Calculated properties

| formula | space group | case | method | remark | volume [Å³ per atom] | expt. |
|---|---|---|---|---|---|---|
| Ga₃Y | Pm-3m | - | LDA | - | 18.0 | - |
| Ta2O5 | Pmmn | -1% uniaxial strain along [100] | PET-OMat-S+D3(BJ) (machine-learned potential) | - | 13.9 | unstrained Ta2O5 (Pmmm): volume = 12.73 Å³/atom (diffraction) |
| RbAsBr₄ | C2 | - | PBEsol | - | 36.7 | - |
| W₃Mo₃Si₂ | R32 | - | HSE06 | - | 14.5 | - |
| Zr₂LaNaO₆ | P4/mmm | - | r²SCAN | - | 13.9 | - |
| MoV₂Te₆ | P-1 | - | rVV10 | - | 26.3 | - |
| PtCoBa₂N | P4/mmm | at p = 6 GPa | r²SCAN | - | 21.3 | - |
| CaGa2Sb | P4/mmm | - | optPBE-vdW | - | 24.1 | - |
| PuAu5 | P6/mmm | - | r²SCAN | - | 20.8 | - |
| Ni₂Ag₇ | I4/mmm | - | EAM (force field) | - | 16.0 | - |
| UCdO4 | R-3m | - | r2SCAN+SOC | - | 12.6 | UCdO4 (Cmmm): volume = 14.09 Å³/atom (diffraction) |
| Cr₄Mo₂NbZrC₄ | I4mm | - | r2SCAN+SOC | - | 11.5 | - |
| Sn₂NbS₆ | C2/m | - | rVV10 | - | 22.9 | - |
| CV₂ | P-3m1 | ε_[0001] = -2.4%, uniaxial | r²SCAN | - | 10.6 | unstrained CV2 (Pbcn): volume = 10.99 Å³/atom (diffraction) |
| PdIr₃Ce₂Si₄ | P-4m2 | at p = 10 GPa | r²SCAN | doubtful | 16.4 | - |
| HgZn₂O₃ | C2/m | - | PBEsol | - | 11.5 | - |
| Sc4CdCu2Zn | R-3m | - | HSEsol+SOC | - | 18.4 | - |
| C4H16Cl4FeN2 | P21/c | at 0.5 GPa | r2SCAN+rVV10 | - | 10.6 | C4H16Cl4FeN2 (P21/c) at ambient pressure: volume = 11.92 Å³/atom (173 K, diffraction) |
| As2O3 | R3m | -3% uniaxial strain along [1-100] | PET-OMat-S+D3(BJ) (machine-learned potential) | doubtful: it relaxed to a cell whose proportions differ from the given one's by over 8% | 17.8 | unstrained As2O3 (P21/c): volume = 15.30 Å³/atom (diffraction) |
| HgK₂SiTe₄ | I-42m | ε_[001] = +1.5%, uniaxial | PET-MAD-S 1.6 (machine-learned potential) | - | 33.7 | - |
| In₂Cu₉Ge | P4/mmm | - | r2SCAN+SOC | - | 13.3 | - |
| AlCd₈ | I4/mmm | - | HSE06 | - | 21.8 | - |
| Hf6SnSi | Pm-3 | - | r²SCAN | - | 20.5 | - |
| NbS2 | P63/mmc | - | r2SCAN+D3(BJ) | - | 19.1 | - |
| magnesium metagermanate | P2₁/m | ε_[010] = -3%, uniaxial | rev-vdW-DF2 | - | 12.0 | unstrained MgGeO3 (C2/c): volume = 10.88 Å³/atom (293 K, diffraction) |
| As₂STe₂ | R-3m | - | r2SCAN+rVV10 | - | 25.7 | - |
| Al₃Ni₂Ru₄Ti₃ | P-3m1 | P-3m1 atomic arrangement with 33% mixed pairs | r²SCAN | - | 13.5 | - |
| TaW7 | P4/mmm | - | TPSS | - | 15.9 | - |
| HfTiAg10 | I4/mmm | -0.5% uniaxial strain along [001] | PBEsol | - | 16.9 | - |
| SbB₂NAs₂ | Imm2 | - | r²SCAN | - | 15.2 | - |
| CoAuS₂ | C2/c | - | MACE-MPA-0 (machine-learned potential) | - | 17.0 | - |
| ZnTiCl6 | R-3 | - | r²SCAN | - | 21.9 | - |